First-principles data

r²SCAN predicts that HgPbTe2 (P4/mmm) (remark: doubtful) has a near-Fermi-level density of states (DOS, window half-width ≈ 0.4 eV) of 0.452 states/eV per atom.

r²SCAN predicts that a neutral vacancy on the indium sublattice (V_In) in intermetallic Ag9In2Bi (P4/mmm) (periodic cell with 24 atoms) has a near-Fermi-level density of states (DOS, window half-width ≈ 0.4 eV) of 0.291 states/eV per atom.

OFR2 predicts that Mn substituting for Mo in Mo3Al2C (P4132) (1 in 12) has a near-Fermi-level density of states (DOS, window half-width ≈ 0.4 eV) of 0.607 states/eV per atom, a spin polarization P close to the Fermi level of 2.83 %, a net spin magnetic moment per cell of 3.002 μ_B and a maximum atom-resolved spin moment of 2.581 μ_B.

r²SCAN predicts that ZrW2CrMo2N6 (P312) has a near-Fermi-level density of states (DOS, window half-width ≈ 0.4 eV) of 0.481 states/eV per atom.

r²SCAN+SOC gives sulfur at the bromine position (S_Br) (site 1 of 2) in Sc4BBr3Cl2 (P-1) (1 of 9 replaced) a near-Fermi-level density of states (DOS, window half-width ≈ 0.4 eV) of 0.372 states/eV per atom.

r²SCAN gives iron at the vanadium position (Fe_V) (site 1 of 3) in TiTa2V3C3 (titanium tantalum vanadium carbide) (P3m1) (1 of 12 replaced) a near-Fermi-level density of states (DOS, window half-width ≈ 0.4 eV) of 0.533 states/eV per atom.

HISS predicts that a neutral vacancy on the titanium sublattice (V_Ti) (15-fold site) in intermetallic Ti4Al3 (Cmmm) (periodic cell with 28 atoms) has a near-Fermi-level density of states (DOS, window half-width ≈ 0.4 eV) of 0.500 states/eV per atom.

v2-sregTM predicts that Hf3ZrBi2P2 (hafnium zirconium bismuth phosphide) (P3m1) has a near-Fermi-level density of states (DOS, window half-width ≈ 0.4 eV) of 0.316 states/eV per atom.

r²SCAN+D4 predicts that gallium at the zinc position (Ga_Zn) (5-fold site) in intermetallic Sr3Ag3Zn8 (C2/m) (1 of 16 replaced) has a near-Fermi-level density of states (DOS, window half-width ≈ 0.4 eV) of 0.429 states/eV per atom.

BEEF-vdW gives pyrochlore Y2Ru2O7 a near-Fermi-level density of states (DOS, window half-width ≈ 0.4 eV) of 0.650 states/eV per atom, a spin polarization P close to the Fermi level of -30.05 % and a maximum atom-resolved spin moment of 0.916 μ_B. Measurements on Y2Ru2O7 (Fd-3m) find an ordered moment of 1.36 μB (cubic pyrochlore, for Ru, neutron powder diffraction).

r²SCAN+SOC predicts that a neutral vacancy on the bismuth sublattice (V_Bi) in Hf3B2Bi (P63/mmc) (periodic cell with 36 atoms) has a near-Fermi-level density of states (DOS, window half-width ≈ 0.4 eV) of 0.361 states/eV per atom.

r²SCAN predicts that a neutral P-on-Al antisite (site 4 of 4) in Al4N3P (P3m1) (32-atom cell) has a near-Fermi-level density of states (DOS, window half-width ≈ 0.4 eV) of 0.012 states/eV per atom.

r²SCAN predicts that Li substituting for Cu in TiPt2Cu (P4/mmm) (1 in 8) has a near-Fermi-level density of states (DOS, window half-width ≈ 0.4 eV) of 0.418 states/eV per atom.

r²SCAN+SOC gives La5Si3O (Fmmm) a near-Fermi-level density of states (DOS, window half-width ≈ 0.4 eV) of 0.783 states/eV per atom.

PBEsol gives Sc2SbSe (Pnma) a near-Fermi-level density of states (DOS, window half-width ≈ 0.4 eV) of 0.496 states/eV per atom.

PBEsol gives a neutral vacancy on the gallium sublattice (V_Ga) (site 2 of 2) in intermetallic ZnGa3Al12 (P4/mmm) (periodic cell with 32 atoms) a near-Fermi-level density of states (DOS, window half-width ≈ 0.4 eV) of 0.410 states/eV per atom.